{"compound": "MoReSn2S8", "space_group": "Pmm2", "method": "DFT-LDA", "density of states within about 0.4 eV of the Fermi level [states/eV per atom]": 0.350}
{"compound": "Pb3Sn2HgS6", "space_group": "P4mm", "system": "at 0.5 GPa", "method": "r2SCAN meta-GGA", "density of states within about 0.4 eV of the Fermi level [states/eV per atom]": 0.166}
{"compound": "AgCu4As3S4", "space_group": "Pm", "system": "(001) biaxial strain, ε = +1.5%", "method": "DFT (PBE)", "density of states within about 0.4 eV of the Fermi level [states/eV per atom]": 0.334, "energy relative to the unstrained cell [meV/atom]": 2.374, "mean in-plane stress, positive in tension [GPa]": 1.264}
{"compound": "ZrTaTi6Si8", "space_group": "Pmm2", "method": "DFT (PBEsol)", "density of states within about 0.4 eV of the Fermi level [states/eV per atom]": 0.590}
{"compound": "Zr2Sn2SSe7", "space_group": "Cm", "system": "(100) biaxial strain, ε = -4.5%", "method": "optB88-vdW", "density of states within about 0.4 eV of the Fermi level [states/eV per atom]": 0.217}
{"compound": "cubic CoSe2", "method": "DFT (PBE)", "density of states within about 0.4 eV of the Fermi level [states/eV per atom]": 0.720}
{"compound": "KIr4O8", "space_group": "I4/m", "system": "+2% uniaxial strain along [001]", "method": "DFT (PBE)", "remark": "doubtful: the average over energy may be far from the value at the Fermi level itself, and can even change the other way", "density of states within about 0.4 eV of the Fermi level [states/eV per atom]": 0.544}
{"compound": "W6ZnSiSe6", "space_group": "P-6", "system": "at 6 GPa", "method": "revPBE", "density of states within about 0.4 eV of the Fermi level [states/eV per atom]": 0.283}
{"compound": "HfMoO4", "space_group": "P21", "method": "TPSS", "density of states within about 0.4 eV of the Fermi level [states/eV per atom]": 0.379}
{"compound": "Al3N2P", "space_group": "P3m1", "method": "DFT (PBE)", "density of states within about 0.4 eV of the Fermi level [states/eV per atom]": 0.062}
{"compound": "CoNi4Si10", "space_group": "Immm", "system": "(100) biaxial strain, ε_∥ = -3%, ε_⊥ = 0", "method": "DFT (PBEsol)", "density of states within about 0.4 eV of the Fermi level [states/eV per atom]": 0.188, "energy relative to the unstrained cell [meV/atom]": 29.48, "mean in-plane stress, positive in tension [GPa]": -13.35}
{"compound": "TaVSi4", "space_group": "P2", "system": "+3% biaxial strain in the (001) plane, other dimensions held", "method": "r2SCAN meta-GGA", "density of states within about 0.4 eV of the Fermi level [states/eV per atom]": 0.385}
{"compound": "Hf3CN2", "space_group": "C2/m", "system": "(001) biaxial strain, ε = -2%", "method": "AM05", "density of states within about 0.4 eV of the Fermi level [states/eV per atom]": 0.239, "energy relative to the unstrained cell [meV/atom]": 19.43, "mean in-plane stress, positive in tension [GPa]": -14.10}
{"compound": "ZrTa2N3", "space_group": "C2/m", "system": "at 10 GPa", "method": "WC", "density of states within about 0.4 eV of the Fermi level [states/eV per atom]": 0.374}
{"compound": "Al4HfTiC5", "space_group": "R3m", "method": "DFT (PBE)", "density of states within about 0.4 eV of the Fermi level [states/eV per atom]": 0.168}
{"compound": "Hf3WO8", "space_group": "C222", "method": "DFT (PBEsol)", "remark": "doubtful: a missing or small moment may come from starting with too little spin, or none", "density of states within about 0.4 eV of the Fermi level [states/eV per atom]": 0.538}
{"compound": "V4GaS8", "space_group": "F-43m", "method": "r2SCAN meta-GGA", "density of states within about 0.4 eV of the Fermi level [states/eV per atom]": 0.322, "spin polarisation near the Fermi level [%]": -30.63, "largest spin moment on one atom [μB]": 1.310, "observed": "V4GaS8 (R3m): ordered moment = 0.3 μB (for V, the larger of two sites' moments, at 1.5 K, by neutron diffraction, on a powder)"}
{"compound": "CuZnO2", "space_group": "P3m1", "system": "strained +2.25% in shear between [1-100] and [0001]", "method": "DFT (PBEsol)", "density of states within about 0.4 eV of the Fermi level [states/eV per atom]": 0.697, "energy relative to the unstrained cell [meV/atom]": 0.390, "shear stress [GPa]": 0.486}
{"compound": "WMo2ReS8", "space_group": "Imm2", "method": "r²SCAN+rVV10", "density of states within about 0.4 eV of the Fermi level [states/eV per atom]": 0.224}
{"compound": "δ-MoN", "space_group": "P63mc", "system": "-0.5% uniaxial strain along [0001]", "method": "DFT (PBE)", "density of states within about 0.4 eV of the Fermi level [states/eV per atom]": 0.402, "energy relative to the unstrained cell [meV/atom]": 0.553, "uniaxial stress, positive in tension [GPa]": -2.965}
{"compound": "ZrW5N6", "space_group": "P-31m", "system": "+1% uniaxial strain along [1-100], other dimensions held", "method": "r2SCAN meta-GGA", "density of states within about 0.4 eV of the Fermi level [states/eV per atom]": 0.425}
{"compound": "Nb3HfO8", "space_group": "Cmmm", "method": "DFT (PBE)", "density of states within about 0.4 eV of the Fermi level [states/eV per atom]": 0.528}
{"compound": "C14 TiZn2", "space_group": "P63/mmc", "system": "+3% biaxial strain in the (0001) plane", "method": "LDA (VWN)", "remark": "doubtful", "density of states within about 0.4 eV of the Fermi level [states/eV per atom]": 1.113}
{"compound": "TaVN2", "space_group": "P-6", "method": "DFT (PBE)", "density of states within about 0.4 eV of the Fermi level [states/eV per atom]": 0.231}
{"compound": "Hf4ZrW3C8", "space_group": "Cm", "system": "(001) biaxial strain, ε = +1.2%", "method": "DFT (PBEsol)", "density of states within about 0.4 eV of the Fermi level [states/eV per atom]": 0.264, "energy relative to the unstrained cell [meV/atom]": 6.032, "mean in-plane stress, positive in tension [GPa]": 7.042}
{"compound": "NiSi", "space_group": "Pnma", "system": "constrained to the PtSi lattice", "method": "revTPSS", "density of states within about 0.4 eV of the Fermi level [states/eV per atom]": 0.399}
{"compound": "TiRuWN3", "space_group": "Pm", "method": "r²SCAN+rVV10", "density of states within about 0.4 eV of the Fermi level [states/eV per atom]": 0.393}
{"compound": "RuCo2NiSi8", "space_group": "Cmmm", "system": "at 7.5 GPa", "method": "DFT (PBE)", "density of states within about 0.4 eV of the Fermi level [states/eV per atom]": 0.310}
{"compound": "HfZrN2", "space_group": "C2/m", "system": "R-3m atomic arrangement", "method": "rev-vdW-DF2", "density of states within about 0.4 eV of the Fermi level [states/eV per atom]": 0.309}
{"compound": "Sn5CdO6", "space_group": "P4mm", "system": "at 4 GPa", "method": "PBE+D3(BJ)", "remark": "doubtful", "density of states within about 0.4 eV of the Fermi level [states/eV per atom]": 0.186}
{"compound": "CdGeAs2", "space_group": "Amm2", "system": "(001) biaxial strain, ε = +1%", "method": "DFT (PBE)", "density of states within about 0.4 eV of the Fermi level [states/eV per atom]": 0.297, "energy relative to the unstrained cell [meV/atom]": 0.885, "mean in-plane stress, positive in tension [GPa]": 0.547}
{"compound": "W3O8", "space_group": "Cmmm", "method": "DFT (PBE)", "density of states within about 0.4 eV of the Fermi level [states/eV per atom]": 0.322}